{"formula": "C3H6N8Na2O4", "sg": "P-1", "measured": "volume = 10.77 Å³/atom (153 K, diffraction)", "xc": "r2SCAN+rVV10", "volume [Å³/atom]": 10.3}
{"formula": "TcCu3Cl8", "sg": "C2, #5", "xc": "r²SCAN", "volume [Å³/atom]": 21.6}
{"formula": "Ga4AuPt3Ba2", "sg": "P-4m2, #115", "xc": "r²SCAN", "volume [Å³/atom]": 21.5}
{"formula": "AuAlS2", "sg": "P63/mmc", "xc": "r²SCAN", "volume [Å³/atom]": 19.4}
{"formula": "CrZnBaF7", "sg": "P2_1/c, #14", "xc": "r2SCAN+U", "volume [Å³/atom]": 13.1}
{"formula": "AgPt5Ni4", "sg": "P4/mmm, #123", "xc": "r²SCAN", "volume [Å³/atom]": 13.7}
{"formula": "strontium phosphide", "sg": "P-3m1, #164", "xc": "r2SCAN+rVV10", "volume [Å³/atom]": 30.4}
{"formula": "Bi2CaO4", "sg": "Pnma, #62", "xc": "r²SCAN", "volume [Å³/atom]": 15.1}
{"formula": "NiCo3Y2Ge4", "sg": "P-4m2, #115", "xc": "r²SCAN", "volume [Å³/atom]": 15.7}
{"formula": "C12H12Cl2N2O4S", "sg": "P-1, #2", "xc": "r2SCAN+rVV10", "volume [Å³/atom]": 10.0}
{"formula": "Rh7Zr", "sg": "Fm-3m, #225", "xc": "r²SCAN", "volume [Å³/atom]": 14.4}
{"formula": "Sc4MgAgZn2", "sg": "R-3m", "xc": "r²SCAN", "volume [Å³/atom]": 19.9}
{"formula": "CdGaF5·7H2O", "sg": "P-1", "xc": "r2SCAN+rVV10", "volume [Å³/atom]": 8.8}
{"formula": "AuLa2As", "sg": "Cmcm, #63", "xc": "r2SCAN+rVV10", "volume [Å³/atom]": 28.6}
{"formula": "PdSr2Sb", "sg": "P2_1/m, #11", "xc": "r2SCAN+rVV10", "volume [Å³/atom]": 30.8}
{"formula": "UCaK2S4", "sg": "P2/m, #10", "xc": "r2SCAN+rVV10", "volume [Å³/atom]": 26.3}